Computed values

With GGA-PBEsol, we obtain for SnAg<sub>4</sub>Au (space group #12) (remark: without LO-TO splitting) a top optical phonon of 154 cm⁻¹.

Calculations on BiCd<sub>2</sub>YO<sub>6</sub> (space group #146) with r²SCAN (remark: without LO-TO splitting) yield a top optical phonon of 634 cm⁻¹.

Calculations on B20 NiSi (space group P213) (+1.2% uniaxial strain along [111]) with GGA-PBEsol (remark: without LO-TO splitting) yield a top optical phonon of 382 cm⁻¹. When NiSi (Pnma) is measured, the highest zone-centre phonon is 398 cm⁻¹ (film, Raman scattering at room temperature).

Calculations on AlGa<sub>3</sub>InSb<sub>5</sub> (space group #160) with PET-OMAD-S (machine-learned potential) (remark: without LO-TO splitting) yield a top optical phonon of 316 cm⁻¹.

Calculations on Ga<sub>2</sub>GeSb<sub>2</sub>Te<sub>7</sub> (space group #164) (constrained to the Sc<sub>2</sub>GeSb<sub>2</sub>Te<sub>7</sub> lattice) with rVV10 (remark: without LO-TO splitting) yield a top optical phonon of 165 cm⁻¹.

With r2SCAN+D4, we obtain for barium metasilicate (space group #166) (-4.5% strain applied along the [1-100] axis) (remark: without LO-TO splitting) a top optical phonon of 829 cm⁻¹.

With r²SCAN, we obtain for SnSiO<sub>4</sub> (space group #65) (under an applied pressure of 15 GPa) (remark: without LO-TO splitting) a top optical phonon of 930 cm⁻¹.

With PET-MAD-S 1.6 (machine-learned potential), we obtain for Y2ScPt6Pd3 (space group C2/m) (+0.75% biaxial strain in the (010) plane) (remark: without LO-TO splitting) a top optical phonon of 210 cm⁻¹.

Calculations on TaSbO<sub>5</sub> (space group #85) with GGA-PBEsol (remark: without LO-TO splitting) yield a top optical phonon of 884 cm⁻¹.

Calculations on Pt<sub>3</sub>PdCo<sub>4</sub> (space group #139) with GGA-PBEsol (remark: without LO-TO splitting) yield a top optical phonon of 260 cm⁻¹.

With rVV10, we obtain for NbSe<sub>2</sub>Br<sub>2</sub> (space group #12) (constrained to the NbSe<sub>2</sub>I<sub>2</sub> lattice) (remark: without LO-TO splitting) a top optical phonon of 314 cm⁻¹.

Calculations on Mo<sub>7</sub>Ti (space group #123) with HSE (remark: without LO-TO splitting) yield a top optical phonon of 312 cm⁻¹.

Calculations on ErAlO3 (space group R-3c) with rigid-ion Morse (force field) (remark: without LO-TO splitting) yield a top optical phonon of 907 cm⁻¹.

With r²SCAN, we obtain for Ga<sub>2</sub>CuPdHf (space group #119) (constrained to the HfPdCuSi<sub>2</sub> lattice) (remark: without LO-TO splitting) a top optical phonon of 345 cm⁻¹.

With r²SCAN, we obtain for B19 PdTi (remark: without LO-TO splitting) a top optical phonon of 244 cm⁻¹.

With GGA-PBEsol, we obtain for ZnRh<sub>2</sub>Ba<sub>2</sub> (space group #166) ((0001)-plane biaxial strain: -0.8%) (remark: doubtful: the cells may differ in a second way, such as a distortion that only some of them made, so their differences needn't come from the stated change; without LO-TO splitting) a top optical phonon of 216 cm⁻¹.

With PET-OMAD-S (machine-learned potential), we obtain for Al<sub>2</sub>CuAg (space group #25) (remark: without LO-TO splitting) a top optical phonon of 290 cm⁻¹.

With PET-OMAD-S (machine-learned potential), we obtain for AuTa (space group #11) (constrained to the VAu lattice) (remark: without LO-TO splitting) a top optical phonon of 233 cm⁻¹.

With LDA, we obtain for SnPb3Se3Te (space group R3m) (remark: without LO-TO splitting) a top optical phonon of 155 cm⁻¹.

With GGA-PBEsol, we obtain for AlGa<sub>2</sub>InN<sub>2</sub>As<sub>2</sub> (space group #6) (under an applied pressure of 4 GPa) (remark: without LO-TO splitting) a top optical phonon of 604 cm⁻¹.

With GGA-PBEsol, we obtain for SnNiScLi (space group #216) (remark: without LO-TO splitting) a top optical phonon of 413 cm⁻¹.

Calculations on MoLaN<sub>3</sub> (space group #26) with r²SCAN (remark: without LO-TO splitting) yield a top optical phonon of 930 cm⁻¹.

With GGA-PBEsol, we obtain for Y2CuAl3 (space group Cm) (remark: without LO-TO splitting) a top optical phonon of 353 cm⁻¹.

With GGA-PBEsol, we obtain for InGa3NAs3 (space group Amm2) (remark: without LO-TO splitting) a top optical phonon of 449 cm⁻¹.